Within DFT (r2SCAN), PbSnLa4O10 (space group P2/m, No. 10) (+4.5% uniaxial deformation along [010], cell otherwise fixed) is found to have a directionally averaged hole effective mass (harmonic mean) of 1.945 m_e, a strain energy per atom of 24.85 meV atom⁻¹ and an applied uniaxial stress (σ > 0 for tension) of 12.14 GPa. Within DFT-PBEsol, RhRbS2 (space group R-3m, No. 166) (remark: doubtful) is found to have an εs of 13. Within WC, Ni7Rh (space group Fm-3m, No. 225) (-2.4% (001) biaxial strain) is found to have a N(E) within ~0.2 eV of EF of 1.679 states/eV per atom, a spin polarization ratio near the Fermi energy of -57.30 % and a maximum local spin moment of 0.781 μB. TaW5Ti (space group Fmm2) was studied in DFT-PBEsol, where its formation energy equals -0.1 eV per atom. Ta3Cr2 (space group I4/mmm) was studied in DFT-PBEsol, where its N(E) within ~0.2 eV of EF equals 1.124 states/eV per atom. Ni2LuSi3 (space group I4/mmm, No. 139) (lattice parameters set to ScNi2Si3 values) was studied in MS1, where its N(E) within ~0.4 eV of EF equals 0.432 states/eV per atom. As measured, unstrained CdGeP2 (I-42d) has a = 5.741, c = 10.775 Å. As measured, unstrained CdGeP2 (chalcopyrite, I-42d) has a density of 4.48 g/cm³. chalcopyrite CdGeP2 (space group I-42d) (+1.5% biaxial strain in the (001) plane) was studied in hybrid DFT (HSE06), where its cell length a equals 5.848 angstrom, its length of lattice vector c equals 10.65 angstrom, its mass density equals 4.505 g cm⁻³, its mean nearest-neighbour distance equals 2.403 angstrom, its shortest center-to-vertex distance in the Cd coordination polyhedron equals 2.589 angstrom and its maximum first-shell bond length around cadmium equals 2.589 angstrom. Within TM, Hg3MgS4 (space group R3m, No. 160) (+1% uniaxial strain parallel to [1-100]) is found to have a strain energy per atom of 0.261 meV atom⁻¹ and an applied uniaxial stress (σ > 0 for tension) of 0.343 GPa. Within DFT (r2SCAN), Co2Fe3 (space group P-3m1, No. 164) (under biaxial strain of -4.5% in the (0001) plane, other dimensions fixed) is found to have a net magnetization of 2.3 μB/atom. Within DFT (LDA), Fe2WMoS8 (space group Imm2) is found to have a N(E) within ~0.4 eV of EF of 0.366 states/eV per atom, a spin polarization ratio near the Fermi energy of -11.45 % and a maximum local spin moment of 1.200 μB. Within DFT (LDA), W3Mo2N5 (space group Cm) (+1% biaxial strain in the (001) plane, other dimensions held) is found to have a N(E) within ~0.2 eV of EF of 0.534 states/eV per atom. Ge2ZrSnO6 (space group Pm) was studied in DFT-PBEsol, where its directionally averaged hole effective mass (harmonic mean) equals 1.794 m_e. La2PtGa10 (space group I4/mmm) was studied in SOGGA, where its theoretical band gap equals 0.0 eV. Within DFT (r2SCAN), Sm4SbSe3 (space group I4/mmm, No. 139) (under biaxial strain of -3% in the (001) plane, other dimensions fixed) is found to have a net magnetization of 2.9 μB/atom. Within r2SCAN+D3(BJ), diphosphorus triselenide (P2Se3) (space group P-3m1, No. 164) (lattice parameters set to As2Se3 values) is found to have a mean nearest-neighbour distance of 2.598 angstrom and a mean distance between the phosphorus site and the 6 closest atoms of 2.642 angstrom. C6H4BClF3AsO2 (space group C2/c, No. 15) was studied in SevenNet-0+D3(BJ) (machine-learned potential), where its bulk modulus equals 11 GPa. CdPb3SSe3 (space group P4mm, No. 99) (-0.5% (001) biaxial strain) was studied in PET-OMat-S (machine-learned potential), where its volume per atom equals 28 Å^3/atom. In4Rb4As3P (space group P1, No. 1) was studied in r2SCAN+SOC, where its directionally averaged hole effective mass (harmonic mean) equals 0.923 m_e. Within DFT-PBEsol, V2MoFe (space group Fm-3m) is found to have a lowest optical phonon frequency at Γ (imaginary shown as negative) of 228.2 1/cm. Within DFT-PBEsol, GaPtMo (space group Cmmm, No. 65) (-1% uniaxial strain parallel to [100]) is found to have a volume per atom of 15 Å^3/atom. Within hybrid DFT (HSE06), Zr4Ga3Al (space group Pmm2) is found to have a lowest optical phonon frequency at Γ (imaginary shown as negative) of 67.81 1/cm. TiZr2S3Se3 (space group R3, No. 146) (+1% uniaxial strain parallel to [11-20]) was studied in HSE06+D3, where its cell length a equals 6.304 angstrom, its length of lattice vector c equals 18.31 angstrom, its mass density equals 4.429 g cm⁻³, its mean nearest-neighbour distance equals 2.504 angstrom, its shortest center-to-vertex distance in the S coordination polyhedron equals 2.447 angstrom and its maximum first-shell bond length around sulfur equals 2.543 angstrom. Li3LuAs2 (space group P-3m1) was studied in SevenNet-l3i5 (machine-learned potential) (remark: without LO-TO splitting), where its highest Γ-point phonon frequency equals 400 1/cm. Ba2MnSe4 (space group Fmmm) was studied in hybrid DFT (HSE06) (remark: not the ground state), where its net magnetization equals 0.0 μB/atom. D0a Ni3Ta was studied in PBEsol+DMFT, where its theoretical band gap equals 0.0 eV. Within r2SCAN+rVV10, 1T-silicon ditelluride (space group P-3m1, No. 164) is found to have a formation energy of 0.0 eV per atom. Within PET-OMat-S (machine-learned potential), Pb3Au2 (space group P6_3/mmc, No. 194) is found to have a Hill-averaged shear modulus GH of 10.67 GPa, an isotropic Young's modulus in the Voigt–Reuss–Hill (VRH) scheme of 30.04 GPa, an elastic modulus C11 of 64.56 GPa, an elastic modulus C12 of 46.95 GPa, an elastic modulus C13 of 47.02 GPa and an elastic modulus C33 of 77.19 GPa. YNi7Al4 (space group Pm) was studied in DFT (r2SCAN), where its mass density equals 6.443 g cm⁻³, its mean nearest-neighbour distance equals 2.407 angstrom, its cell length a equals 4.916 angstrom, its b equals 3.840 angstrom, its length of lattice vector c equals 8.410 angstrom and its angle β between the conventional lattice vectors a and c equals 99.41 deg. Within optB88-vdW, RuPtNi4Si6 (space group Pmm2) is found to have a formation energy of -0.4 eV per atom. Within mTASK, AlZr6Si (space group P-6m2, No. 187) is found to have a reflectivity R(λ = 589 nm) of 51.59 %, a real part of the complex refractive index at 589 nm of 3.496, an extinction coefficient κ (λ = 589 nm) of 2.945, a real part of the complex refractive index at 193 nm of 1.791 and an extinction coefficient κ (λ = 193 nm) of 2.066. WTa2SiC4 (space group P3m1, No. 156) (+0.75% (0001) biaxial strain) was studied in DFT (r2SCAN), where its N(E) within ~0.2 eV of EF equals 0.463 states/eV per atom, its strain energy per atom equals 1.502 meV atom⁻¹ and its average in-plane stress (σxx + σyy)/2 (tensile > 0) equals 2.446 GPa. Experiment gives KAgF3 (Cmmm) a volume of 16.10 Å³/atom (diffraction). Within DFT-PBEsol, potassium trifluoroargentate(II) (KAgF3) (space group Pm-3m, No. 221) is found to have a volume per atom of 16 Å^3/atom.